{"compound": "orthorhombic BaV2O6·H2O", "space_group": "P212121, No. 19", "method": "PBE", "computed least direct gap [eV]": 3.16}
{"compound": "stephanite (Ag5SbS4)", "system": "using the r²SCAN-relaxed structure", "method": "GLLB-SC", "computed least direct gap [eV]": 1.33, "measured": "band gap 1.6 eV (stephanite)"}
{"compound": "orthorhombic LuPrSe3", "space_group": "Cmcm, No. 63", "system": "r2SCAN+rVV10 optimized structure", "method": "CAM-B3LYP", "remark": "4f levels left out", "computed least direct gap [eV]": 4.23}
{"compound": "calcium ferrite-type In2SrO4", "system": "using the r²SCAN-relaxed structure", "method": "HLE17", "computed least direct gap [eV]": 2.84, "measured": "band gap 3.8 eV (orthorhombic, powder, UV-vis diffuse reflectance)"}